Computed values

NbMoRuCo (Pmmm), (001) biaxial strain, ε = -1.2% by GGA-PBE → D(E) averaged from about 0.2 eV below to about 0.2 eV above EF 1.060 states/eV per atom, mean Fermi velocity ⟨vF⟩ 4.358 10⁵ m/s, mean biaxial stress (tension positive) -3.038 GPa
BaAgBi (P6_3/mmc), under an applied pressure of 1 GPa by r2SCAN meta-GGA → softest optical mode frequency at q = 0 (negative if unstable) 36.22 cm⁻¹
ordered GaTe0.5Se0.5 (R3m) by revPBE+D3(BJ) → calculated Eg^dir 0.305 eV [measured: GaTe0.5Se0.5 (alloy, monoclinic, C2/m): band gap = 1.8 eV (nanostructure, photoluminescence)]
MgCl2 (Pnnm) by r2SCAN meta-GGA → average volume per atom 21.5 Å3/atom [measured: MgCl2 (P-3m1): volume = 22.68 Å³/atom (diffraction)]
TaSbS8 (P422) by PET-OMat-S (machine-learned potential) → softest optical mode frequency at q = 0 (negative if unstable) 42.49 cm⁻¹
AuCu3-type YSn3 by GGA-PBE → average volume per atom 26.4 Å3/atom
WMo3Te8 (Pm), at 4 GPa by PBE+D3(BJ) → D(E) averaged from about 0.4 eV below to about 0.4 eV above EF 0.347 states/eV per atom
In5Sb4Bi (I-4m2) by HSE03 → calculated Eg 0.00 eV
HfZr3C3N (R3m) by rev-vdW-DF2 (remark: doubtful: it includes the strain energy of another functional's geometry) → enthalpy of formation -1.31 eV atom⁻¹
HfVO4 (P-42_1m), spins antiparallel between neighbouring (100) planes by GGA-PBEsol → average volume per atom 11.0 Å3/atom
Pb2SnNb3O9 (P-3m1) by MACE-MPA-0 (machine-learned potential) → enthalpy of formation -2.04 eV atom⁻¹
CuAu-ordered Ga0.5Al0.5N (P-4m2) by GGA-PBE → average volume per atom 11.2 Å3/atom
alpha-trisilicon tetranitride, -1.2% axial strain in the [0001] direction by GGA-PBE (remark: doubtful) → orientationally averaged effective hole mass (harmonic average) 1.357 m_0
ε-NbN (P63/mmc), started as P63/mmc by GGA-PBEsol → average volume per atom 10.7 Å3/atom [measured: NbN (Fm-3m): volume = 10.47 Å³/atom (diffraction)]
BiSbS3 (C2) by CHGNet 0.3.0 (machine-learned potential) (remark: doubtful: it relaxed to a cell whose proportions differ from the given one's by over 8%) → average volume per atom 26.3 Å3/atom
VPtS4 (P2/m) by r2SCAN meta-GGA → net magnetization 0.19 μB per atom
B2 AuZn by r2SCAN meta-GGA → B0 136 GPa [measured: bulk modulus = 131.5 GPa (single crystal, from measured elastic constants)]
LiBe2Ge2 (P4/nmm) by WC → enthalpy of formation -0.03 eV atom⁻¹
K3Cl2Br (P-3m1) by GW (G0W0@PBE) → calculated Eg 7.00 eV
AuGeN (P6_3mc) by GGA-PBE (remark: doubtful) → c 12.42 angstrom
Pd3Ni3Mn2N2 (P4mm), -0.8% axial strain in the [001] direction by GGA-PBE → average strain perpendicular to the loading direction 0.258 %
half-Heusler LuPtBi by MACE-MPA-0 (machine-learned potential) → vL (polycrystal) 3.350 km/s, polycrystalline transverse sound velocity 1.552 km/s, Debye temperature (elastic) 179.4 K [measured: Debye temperature = 190 K (cubic half-Heusler, calorimetric, specific heat)]
Si4GeC3 (P-43m), (001) biaxial strain, ε = +3% by GGA-PBE (remark: doubtful) → D(E) averaged from about 0.2 eV below to about 0.2 eV above EF 0.113 states/eV per atom
argutite (germanium(IV) oxide), (001) biaxial strain, ε = +1.6% by r2SCAN meta-GGA → E_strain 5.622 meV atom⁻¹, mean biaxial stress (tension positive) 5.814 GPa
Ga2AlSb3 (P3m1) by GGA-PBE → length of lattice vector a 4.400 angstrom, c 10.77 angstrom, crystal density 4.891 g cm⁻³, ⟨dNN⟩ 2.692 angstrom
HfWTi2O8 (Pm), +1% biaxial strain in the (001) plane by GGA-PBE (remark: doubtful) → D(E) averaged from about 0.4 eV below to about 0.4 eV above EF 0.431 states/eV per atom
ordered Mg0.5Zn2.5Sb2 (P-42m) by PET-OMat-S (machine-learned potential) (remark: without LO-TO splitting) → maximum zone-center phonon frequency (no LO-TO splitting) 217 cm⁻¹
α-tin(II) oxide, (001)-plane biaxial strain: +2.4%, cell clamped out of plane by rev-vdW-DF2 (remark: without LO-TO splitting) → maximum zone-center phonon frequency (no LO-TO splitting) 399 cm⁻¹
wurtzite zinc monoxide, under an applied pressure of 20 GPa by PET-OMAD-S (machine-learned potential) → average volume per atom 10.6 Å3/atom [measured: ZnO (P63mc) at ambient pressure: volume = 11.90 Å³/atom (293 K, diffraction)]
LaV2PbO6 (Cmmm) by PBE+U → average volume per atom 12.4 Å3/atom
Ti2ZrN3 (P-3m1) by MACE-MPA-0 (machine-learned potential) → average volume per atom 10.4 Å3/atom
Sc2InN3 (P-3m1) by SevenNet-l3i5 (machine-learned potential) → enthalpy of formation -1.20 eV atom⁻¹